Simulation summary

- SiC (space group P3m1, No. 156): DFT-LDA volume 10.2 Å³ per atom [measured: SiC (R3m): volume = 10.36 Å³/atom (diffraction)]
- SnZnTi$_{6}$ (space group P$\bar{6}$m2, No. 187), (11$\bar{2}$0) plane strained biaxially by -1%: GGA-PBE energy relative to the unstrained cell 2.026 meV/atom, mean in-plane stress, positive in tension -1.880 GPa
- GaS, sheet, +1.6% uniaxial strain in its plane, at right angles to a shortest lattice vector: PET-OMat-S (machine-learned potential) energy relative to the unstrained cell 1.686 meV/atom, uniaxial stress, positive in tension 1.161 N/m
- HfS$_{2}$, two-dimensional structure, +1.5% in-plane biaxial strain: GGA-PBEsol mean electron effective mass 0.44 electron masses